Calculated properties

[DFT-r2SCAN] VRhZn in P4/nmm, no. 129, -2% biaxial strain parallel to (001): min. optical phonon freq. at Γ (imag. as negative) = 94.58 cm⁻¹
[optB88-vdW] TaAu4 in I4/m, no. 87: min. optical phonon freq. at Γ (imag. as negative) = 74.25 cm⁻¹
[DFT-PBEsol] Na2InI3 in Immm: min. optical phonon freq. at Γ (imag. as negative) = 29.33 cm⁻¹, one-third of the trace of the high-frequency dielectric tensor = 4.909, n∞ (orientational average) = 2.216
[optB88-vdW] Na2HOCl in P4mm: min. optical phonon freq. at Γ (imag. as negative) = 86.25 cm⁻¹
[DFT-r2SCAN] VMnAl2 in F-43m, no. 216, under uniaxial strain of -2% in the [110] direction: min. optical phonon freq. at Γ (imag. as negative) = 210.8 cm⁻¹
[DFT (LDA)] GeSe2 in P41212, no. 92: min. optical phonon freq. at Γ (imag. as negative) = 37.22 cm⁻¹
[DFT-PBEsol] In4Ga3AlAs8 in P-4m2, no. 115: min. optical phonon freq. at Γ (imag. as negative) = 34.45 cm⁻¹, κl,avg (300 K) = 14.81 W m-1 K-1, κ_lat ⊥ c at 300 K = 16.55 W m-1 K-1, c-axis component of the lattice thermal conductivity tensor at 300 K = 11.34 W m-1 K-1, isotopically pure lattice thermal conductivity κ_pure at 300 K, averaged over x, y and z = 14.86 W m-1 K-1
[PET-OMat-S (machine-learned potential)] AgIn3As2Te2 in P-4m2, no. 115: min. optical phonon freq. at Γ (imag. as negative) = 31.90 cm⁻¹
[DFT-r2SCAN] Sr4TeSe3 in R-3m, no. 166: min. optical phonon freq. at Γ (imag. as negative) = 56.81 cm⁻¹, one-third of the trace of the high-frequency dielectric tensor = 4.889, n∞ (orientational average) = 2.211, refractive index difference ne − no = -0.007
[DFT-PBEsol] Cu2Al3 in P-3m1, no. 164: min. optical phonon freq. at Γ (imag. as negative) = 126.3 cm⁻¹
[PET-OMat-S (machine-learned potential)] B5N4Sb in Imm2, no. 44, in the B5N4As lattice: min. optical phonon freq. at Γ (imag. as negative) = 161.9 cm⁻¹
[DFT-HSE06] BaAg2O2 in I41/amd, no. 141: min. optical phonon freq. at Γ (imag. as negative) = -31.17 cm⁻¹
[DFT-HSE06] SnSi3Ge4 in P3m1, no. 156, at p = 1 GPa: min. optical phonon freq. at Γ (imag. as negative) = 48.72 cm⁻¹
[SG4] CsNaPH in P3m1: min. optical phonon freq. at Γ (imag. as negative) = 82.52 cm⁻¹, one-third of the trace of the high-frequency dielectric tensor = 4.929, n∞ (orientational average) = 2.220
[DFT (LDA)] Ta3Cr in P4/mmm, no. 123, +2% biaxial strain parallel to (100): min. optical phonon freq. at Γ (imag. as negative) = 93.06 cm⁻¹
[DFT-PBEsol] NiAs-type BaO in P63/mmc, no. 194, +2% biaxial strain parallel to (10-10): min. optical phonon freq. at Γ (imag. as negative) = 76.45 cm⁻¹, κl,avg (300 K) = 3.055 W m-1 K-1, κ_lat ⊥ c at 300 K = 2.903 W m-1 K-1, c-axis component of the lattice thermal conductivity tensor at 300 K = 3.359 W m-1 K-1, isotopically pure lattice thermal conductivity κ_pure at 300 K, averaged over x, y and z = 3.059 W m-1 K-1 [measured: unstrained BaO (Fm-3m): thermal conductivity = 2.3 W/(m K) (300 K), thermal conductivity = 3 W/(m K) (ceramic, 298 K), thermal conductivity = 3 W/(m K) (300 K, experimental value quoted from Landolt-Börnstein)]
[MACE-MPA-0 (machine-learned potential)] GdRu2 in Fd-3m (remark: not the ground state): min. optical phonon freq. at Γ (imag. as negative) = 69.57 cm⁻¹
[DFT-r2SCAN] SiGe4 in R3m: min. optical phonon freq. at Γ (imag. as negative) = 51.63 cm⁻¹, κl,avg (300 K) = 43.90 W m-1 K-1, κ_lat ⊥ c at 300 K = 49.94 W m-1 K-1, isotopically pure lattice thermal conductivity κ_pure at 300 K, averaged over x, y and z = 51.05 W m-1 K-1
[DFT-PBEsol] RbPS3 in Immm, no. 71: min. optical phonon freq. at Γ (imag. as negative) = 43.14 cm⁻¹
[DFT-PBEsol] HfNbSnC in P-3m1, no. 164: min. optical phonon freq. at Γ (imag. as negative) = 64.77 cm⁻¹, phonon contribution to the basal-plane electrical resistivity at 300 K = 13.08 micro-ohm cm, c-axis ρe-ph at 300 K = 56.11 micro-ohm cm, electron-phonon coupling constant λ = 0.353, mean free path of electrons at 300 K = 9.275 nm
[DFT-PBEsol] SiZrCN in R3m, no. 160: min. optical phonon freq. at Γ (imag. as negative) = 182.8 cm⁻¹
[B1WC] CsKAsH in P3m1, no. 156, in the CsKPH lattice: min. optical phonon freq. at Γ (imag. as negative) = 56.26 cm⁻¹
[EAM (force field)] Ti8Mo2NiPt in I4/mmm, no. 139, +0.75% biaxial strain parallel to (100): min. optical phonon freq. at Γ (imag. as negative) = 58.31 cm⁻¹
[DFT-HSE06] W3Ta2C5 in P-6m2, no. 187: min. optical phonon freq. at Γ (imag. as negative) = 81.41 cm⁻¹
[DFT-r2SCAN] Nb2Se5 in C2/c, no. 15: min. optical phonon freq. at Γ (imag. as negative) = 24.89 cm⁻¹
[DFT-r2SCAN] Y3PdAg2 in P4/mmm, no. 123: min. optical phonon freq. at Γ (imag. as negative) = 57.45 cm⁻¹
[DFT-HSE06] Mo2Si in I4/mcm, on the lattice of Ta2Si: min. optical phonon freq. at Γ (imag. as negative) = 75.58 cm⁻¹
[DFT-r2SCAN] rhombohedral BaTiO3 in R3m, no. 160, under uniaxial strain of +2.25% in the [11-20] direction: min. optical phonon freq. at Γ (imag. as negative) = 99.13 cm⁻¹, one-third of the trace of the high-frequency dielectric tensor = 5.179, n∞ (orientational average) = 2.276 [measured: unstrained BaTiO3 (P4mm): electronic permittivity = 5.76 (approximate, square of visible refractive index 2.4), refractive index = 2.365 (at 546 nm)]
[DFT-r2SCAN] fluorite-type AuIn2, uniaxial [111] strain of +1.6%, laterally clamped: min. optical phonon freq. at Γ (imag. as negative) = 110.2 cm⁻¹
[DFT-PBEsol] Sr2Sb2O7 in Imma, no. 74, -0.8% biaxial strain parallel to (001): min. optical phonon freq. at Γ (imag. as negative) = 55.79 cm⁻¹, one-third of the trace of the high-frequency dielectric tensor = 4.087, n∞ (orientational average) = 2.022
[HSE12] YGaCO in R-3m: min. optical phonon freq. at Γ (imag. as negative) = 95.68 cm⁻¹
[DFT-r2SCAN] wurtzite BeSe in P63mc, no. 186: min. optical phonon freq. at Γ (imag. as negative) = 101.2 cm⁻¹, κl,avg (300 K) = 83.24 W m-1 K-1, κ_lat ⊥ c at 300 K = 83.70 W m-1 K-1, c-axis component of the lattice thermal conductivity tensor at 300 K = 82.32 W m-1 K-1, isotopically pure lattice thermal conductivity κ_pure at 300 K, averaged over x, y and z = 193.1 W m-1 K-1